First-principles data

When B3N2P (Cm, No. 8) is calculated with LDA, the computed electronic band gap is 1.2 eV.

When CaCdF4 (R-3m) (+0.75% biaxial strain in the (10-10) plane) is calculated with HSE06@PBE, the computed electronic band gap is 6.2 eV.

When FeNa4O3 (Cc, No. 9) (non-spin-polarized) is calculated with WC (remark: doubtful: the gap is so narrow that the bands may be crossed or inverted), the computed electronic band gap is 0.1 eV.

When Ba2LaO6Ru (R-3, No. 148) is calculated with RPBE (remark: not the ground state), the computed electronic band gap is 0.4 eV.

When C (Fd-3m) is calculated with HSE06, the computed electronic band gap is 5.8 eV. In the lab, it shows a band gap of 5.5 eV (diamond).

We ran AM05 on O2Si (P6422, No. 181) (uniaxial strain ∥ [11-20]: +1%) and found that its computed electronic band gap is 5.8 eV. In the lab, unstrained O2Si (quartz, P3121) shows a band gap of 9.0 eV (approximate).

We ran GW (G0W0 from PBE) on Al2CaO6Ti (R32, No. 155) and found that its computed electronic band gap is 3.8 eV.

When SiSn (Imm2, No. 44) ((001)-plane biaxial strain: +2.4%, cell clamped out of plane) is calculated with HSEsol, the computed electronic band gap is 0.2 eV.

We ran GW (G0W0 from PBE) on I2Li4Se2Sr (P4/mmm, No. 123) and found that its computed electronic band gap is 3.9 eV.

We ran LDA on BaCaCl2F2 (P4mm, No. 99) (uniaxial ε_[001] = +1.6%, ε⊥ = 0) and found that its computed electronic band gap is 4.8 eV.

When Ti (P6/mmm) (-0.5% uniaxial strain along [11-20]) is calculated with WC, the computed electronic band gap is 0.0 eV. In the lab, unstrained Ti (hexagonal) shows a band gap of 0 eV (a metal, no gap).

When Cd2SSe (Pm) is calculated with BLYP, the computed electronic band gap is 0.6 eV.

We ran GLLB-SC on tetragonal BaO2 (uniaxial ε_[100] = +2%, ε⊥ = 0) and found that its computed electronic band gap is 5.4 eV.

We ran WC on an isolated sheet of Pb2SSe and found that its computed electronic band gap is 1.4 eV.

When AsCdClMg (P-6m2, No. 187) is calculated with LDA, the computed electronic band gap is 0.0 eV.

When MgO6Si2Zn (Cm, No. 8) (+0.5% (100) biaxial strain) is calculated with PBE0@PBE, the computed electronic band gap is 6.4 eV.